formula	symmetry	system	theory	result	observed
Sm₃AgN	Imma	-	r2SCAN meta-GGA	mass per unit volume 8.19 g/cm³; signed distance to the hull of all other phases (positive above) -17 meV atom⁻¹; electronic DOS g(E<sub>F</sub>) 0.69 per eV per atom	-
SrZnO2	Pnma	-	r2SCAN meta-GGA	ionisation energy of a hydrogen-like donor 35.8 meV; hydrogenic donor radius 15.2 Å; total (electronic + ionic) dielectric constant ε<sub>0</sub> for screening of a point charge 13.1	-
Rh<sub>2</sub>As	Pnma	(112) slab	GGA-PBEsol	work function Φ 4.82 eV	-
Zn2GeSe4	I-42m	(101) surface	r²SCAN+rVV10	surface energy 0.46 J m-2	-
Ba<sub>5</sub>Si<sub>8</sub>O<sub>21</sub>	C2/c	-	r2SCAN meta-GGA	heat of formation -3.19 eV atom⁻¹	-
Ru<sub>4</sub>AlGe<sub>3</sub>	P4/mmm	-	r2SCAN meta-GGA	magnetization M 0.00 μB per atom	-
P<sub>4</sub>O<sub>3</sub>S<sub>6</sub>	P2<sub>1</sub>/m	-	DD-r²SCANH	calculated E<sub>gap</sub> 5.19 eV	-
Ca2CdP2	Cmc21	-	HSE06+D3	atomic volume 22.3 Å^3/atom	volume = 23.95 Å³/atom (296 K, diffraction)
CsBi2CuS4	Cmc21	-	r2SCAN meta-GGA	heat of formation -0.65 eV atom⁻¹	-
lithium lead iodide (LiPbI<sub>3</sub>)	P2<sub>1</sub>/m	-	r²SCAN+rVV10	mass per unit volume 5.12 g/cm³; signed distance to the hull of all other phases (positive above) 19 meV atom⁻¹; cohesive energy of the solid 2.78 eV atom⁻¹	-
Hg<sub>2</sub>NiTeO<sub>6</sub>	R-3	(0001) slab	r2SCAN meta-GGA	valence band maximum below the vacuum level 6.02 eV	-
La<sub>3</sub>MgN	Pm-3m	(210) slab	r2SCAN meta-GGA	surface energy 0.89 J m-2	-
ScO	Fm-3m	-	r2SCAN meta-GGA	mass per unit volume 4.61 g/cm³; cohesive energy of the solid 6.55 eV atom⁻¹; electronic DOS g(E<sub>F</sub>) 0.453 per eV per atom	-
LuSc<sub>3</sub>Mn<sub>4</sub>Si<sub>4</sub>	Pm	(101) slab	r2SCAN meta-GGA	surface energy 1.57 J m-2	-
Fe<sub>2</sub>Ni<sub>8</sub>Ge	C2/m	-	r2SCAN meta-GGA	largest atomic magnetic moment 3.08 μ_B; saturation magnetization 1.01 T; Fermi-level spin polarization magnitude 49 %; energy advantage of parallel spin alignment over the best alternative arrangement 10 meV per magnetic atom	-
DyAl2Si2	P-3m1	(10-11) surface	the study of adsorption in HSE06 (starting from r²SCAN's structures)	adsorption energy E<sub>ads</sub> of H at the HSE06 level -0.555 eV; CO adsorption energy (HSE06) -0.64 eV; HSE06 adsorption energy difference E<sub>ads</sub>(H) − E<sub>ads</sub>(CO) 0.08 eV	-